DFT results

PBE+D3(BJ) gives VPtTe4 [C2/m, no. 12] a shortest Te nearest-neighbour distance of 2.691 Å and a longest Te bond length in the first coordination shell of 2.715 Å.
PBE predicts that LiCuInS3 [Imm2, no. 44] has a DOS near EF (about ±0.2 eV) of 0.415 states/eV per atom.
LAK predicts that body-centered cubic W has an elastic stiffness constant C44 of 138.6 GPa, a ħω_p (directional average) of 7.112 eV, a direction-averaged ρλ of 10.03 10⁻¹⁶ Ω m², a polycrystalline Poisson's ratio ν (Hill average) of 0.288, a longitudinal wave velocity of the polycrystalline aggregate of 5.183 km s⁻¹ and a transverse acoustic velocity vT in polycrystalline form of 2.827 km s⁻¹. In experiments on it, the C44 is 157 GPa (bcc, single crystal), the plasma energy is 6.41 eV (Drude fit by eye to infrared optical constants), the Poisson's ratio is 0.28 (bcc), the longitudinal speed of sound is 5174 m/s (bcc, 298 K) and the transverse speed of sound is 2870 m/s, or 2.87 km/s (bcc). In experiments on W (Im-3m), the product of resistivity and mean free path is 10.1 10⁻¹⁶ Ω m² (film, by Fuchs' model, Fuchs-Sondheimer fit of resistivity against thickness).
PET-OMat-S (machine-learned potential) predicts that SrCaMg4Sb4 [P2/m, no. 10] has a G_VRH of 24.62 GPa, a polycrystalline Young's modulus (Hill) of 60.81 GPa, a polycrystalline Poisson's ratio ν (Hill average) of 0.235, a longitudinal wave velocity of the polycrystalline aggregate of 4.236 km s⁻¹, a transverse acoustic velocity vT in polycrystalline form of 2.493 km s⁻¹ and a θD from elastic constants of 265.2 K.